Pb3Ta2O8 (lead tantalum oxide) (C2, #5) was studied in PBE, where its direction-averaged hole mass mh (harmonic mean) equals 1.310 m_e.
GaAlN2 (gallium aluminum nitride) (P3m1, #156) was studied in PBEsol, where its direction-averaged hole mass mh (harmonic mean) equals 0.673 m_e.
Within PBE, InB3O6 (C2, #5) is found to have a direction-averaged hole mass mh (harmonic mean) of 2.722 m_e, a G_Hill of 21.75 GPa and a Young's modulus E in the Hill approximation of 60.40 GPa.
GeSn3O8 (C2/m) was studied in PBE (remark: doubtful: the gap is so narrow that the bands may be inverted), where its direction-averaged hole mass mh (harmonic mean) equals 2.369 m_e.
Within GLLB-SC, a sheet of WMoS4 (+1% biaxial strain in its plane) is found to have a direction-averaged hole mass mh (harmonic mean) of 1.858 m_e.
Within r2SCAN, beta-tridymite silicon dioxide (P63/mmc, #194) (+1.6% (10-10) biaxial strain, out-of-plane dimension fixed) (remark: doubtful) is found to have a direction-averaged hole mass mh (harmonic mean) of 1.484 m_e and an energy difference ΔE with respect to the unstrained lattice of 8.792 meV per atom.
Within AM05, Ba3SnTi2O9 (barium tin titanium oxide) (P4/mmm, #123) (at 16 GPa) (remark: doubtful) is found to have a direction-averaged hole mass mh (harmonic mean) of 1.087 m_e.
Within GLLB-SC, HfSnO4 (P4/nbm) (remark: doubtful) is found to have a direction-averaged hole mass mh (harmonic mean) of 1.472 m_e.
MgGeSi2O6 (R3, #146) was studied in mBJ, where its direction-averaged hole mass mh (harmonic mean) equals 2.277 m_e.
Within PBEsol, BaPbSr2Hf4O12 (I4/mmm) (remark: doubtful) is found to have a direction-averaged hole mass mh (harmonic mean) of 1.273 m_e.
ScPb2TaO6 (Pmm2) was studied in mBJ (remark: doubtful), where its direction-averaged hole mass mh (harmonic mean) equals 0.661 m_e.
Within PBEsol, ScGaO3 (scandium gallium oxide) (C2/m, #12) (remark: doubtful) is found to have a direction-averaged hole mass mh (harmonic mean) of 1.361 m_e.
Within rSCAN, Al2AsP (P3m1, #156) is found to have a direction-averaged hole mass mh (harmonic mean) of 0.381 m_e.
Within GLLB-SC, ScCu2InO4 (scandium copper indium oxide) (P-3m1, #164) ([1-100] axis strained by +2%, remaining dimensions unchanged) (remark: doubtful) is found to have a direction-averaged hole mass mh (harmonic mean) of 3.596 m_e.
wurtzite zinc sulphide (P63mc, #186) (uniaxial [11-20] strain of -2.4%) was studied in PBEsol+D3(BJ), where its direction-averaged hole mass mh (harmonic mean) equals 0.453 m_e, its energy difference ΔE with respect to the unstrained lattice equals 3.123 meV per atom and its uniaxial tensile stress (negative in compression) equals -2.275 GPa. As measured, unstrained ZnS (P63mc) has a hole mass of 0.49 m_e (in the basal plane, top).
Within PBE, Ga5AlP6 (gallium aluminum phosphide) (Cm, #8) (uniaxial [010] strain of -3%) is found to have a direction-averaged hole mass mh (harmonic mean) of 0.232 m_e, an energy difference ΔE with respect to the unstrained lattice of 8.294 meV per atom and a uniaxial tensile stress (negative in compression) of -4.205 GPa.